Calculated properties

We ran PW91 on a neutral Sb vacancy (next to 4 In) in In4Ga3As4Sb3 in P1 (28-atom cell, from the pure elements) (remark: doubtful: it includes the strain energy of another functional's geometry) and found that its formation enthalpy is 1.28 eV.
We ran PBE+D3 on a (110)-oriented surface of AlAs (aluminum arsenide) (10.0 Å film) (remark: doubtful: it includes the strain energy of another functional's geometry) and found that its E_surf is 0.91 J m⁻².
We ran DFT-PBE on orthorhombic SnTi3 (001) (7.0 Å film) and found that its DOS within ~0.2 eV of E_F is 1.817 states/eV per atom.
We ran LAK on a neutral Na vacancy (site 2 of 3) in Na5ReO6 in C2/m (36-atom cell) and found that its net spin magnetic moment per cell is 1 μB and its largest single-site spin moment (m_max) is 0.305 μB.
We ran RPBE on MoSiC2 in P63mc, #186 (remark: doubtful: the average over energy may be far from the value at the Fermi level itself, and can even change the other way) and found that its DOS within ~0.4 eV of E_F is 0.509 states/eV per atom.
When trigonal tellurium (10-11) in P3221, #154 (14.8 Å film) is calculated with DFT-PBEsol, the E_surf is 0.35 J m⁻².
We ran rev-vdW-DF2 on a sheet of Ge2PBr in Pmn21, #31 (1 layer) and found that its average nearest-neighbor distance ⟨d_NN⟩ is 2.497 Å, its thickness excluding van der Waals radii is 8.608 Å, its a is 3.759 Å and its b-axis lattice constant is 4.504 Å.
When the (010) surface of MgZnO2 in C2/m (4.6 Å film) is calculated with DFT-PBE, the EA is 4.31 eV.
When Hf2Zr3S10 in C2/m is calculated with DFT-r2SCAN (remark: doubtful: it includes the strain energy of another functional's geometry), the heat of formation is -1.82 eV per atom.
We ran rev-vdW-DF2 on SnZnCu2Se2S2 in P1, #1 and found that its mixing energy relative to Cu2ZnSnS4 and Cu2ZnSnSe4 in the I-4 structure is 2.391 meV/atom.
We ran DFT-PBE on a V_Ti^0 center in AlMoTiC in P-6m2, #187 (32-atom cell) and found that its DOS within ~0.4 eV of E_F is 0.513 states/eV per atom.
We ran PW91 on Mg substituting for Si in Ge2SiC in P3m1 (1 in 9) (remark: doubtful: it includes the strain energy of another functional's geometry) and found that its substitution energy is 0.83 eV.
We ran PW91 on a N_C center (site 3 of 3) in 6H-silicon carbide in P63mc, #186 (1 in 24) (remark: doubtful) and found that its net spin magnetic moment per cell is 0.217 μB and its largest single-site spin moment (m_max) is 0.012 μB.
We ran DFT-r2SCAN on a V_Al^0 center in cubic aluminum fluoride (32-atom cell) and found that its mean radial shift ⟨Δr⟩ of the defect's first neighbours (negative if inward) is 0.001 Å and its maximum change in position of a host atom is 0.002 Å.
When Ni2CeGe2 in I4/mmm, #139 is calculated with DFT-r2SCAN, the calculated energy gap is 0.00 eV. When it is measured, the band gap is 0 eV (a metal, no gap).
When a V_Se^0 center in WTaS2Se2 in P-6m2, #187 (24-atom cell) is calculated with PBE+D3(BJ), the mean radial shift ⟨Δr⟩ of the defect's first neighbours (negative if inward) is -0.098 Å and the maximum change in position of a host atom is 0.130 Å.
When a neutral Co-on-Ir antisite in IrCoNiSi6 in Imm2 (36-atom cell) is calculated with DFT-PBEsol, the mean radial shift ⟨Δr⟩ of the defect's first neighbours (negative if inward) is -0.111 Å and the maximum change in position of a host atom is 0.128 Å.
When a V_P^0 center (site 7 of 8) in AlGaIn2P4 in Cm, #8 (32-atom cell) is calculated with DFT (LDA) (remark: doubtful), the net spin magnetic moment per cell is 0.179 μB and the largest single-site spin moment (m_max) is 0.036 μB.
When Ru5Si3 (100) in Pbam, #55 (13.0 Å film) is calculated with DFT (LDA), the DOS within ~0.2 eV of E_F is 0.849 states/eV per atom.
When a V_Al^0 center in LiAl (lithium aluminide) in I41/amd, #141 (under -0.75% of biaxial strain in the (001) plane, 32-atom cell) is calculated with DFT (LDA) (remark: doubtful: the k-mesh, or the interpolation on it, may be too coarse), the DOS within ~0.4 eV of E_F is 0.180 states/eV per atom.
When Zn3CdMg2O6 (10-10) in P31m, #157 (14.9 Å film) is calculated with DFT-PBEsol, the average nearest-neighbor distance ⟨d_NN⟩ is 1.956 Å, the film thickness (nucleus to nucleus) is 13.66 Å and the minimum distance between any two atoms is 1.866 Å.
We ran SCAN on ReCrCa2O6 in Fm-3m, #225 (remark: doubtful: it includes the strain energy of another functional's geometry) and found that its heat of formation is -2.56 eV per atom.
We ran DFT-PBEsol on the (11-20) surface of LaYO3 in P3m1 (5.7 Å film) and found that its average nearest-neighbor distance ⟨d_NN⟩ is 2.198 Å, its film thickness (nucleus to nucleus) is 4.398 Å and its minimum distance between any two atoms is 2.062 Å.
We ran HSE06@PBE on a sheet of ordered W0.5Mo0.5S2 in Pmma, #51 (1 layer) and found that its calculated energy gap is 2.35 eV. Measurements on W0.5Mo0.5S2 (alloy, P63/mmc) find an optical gap of 1.87 eV (1 layer, reflectance contrast at room temperature).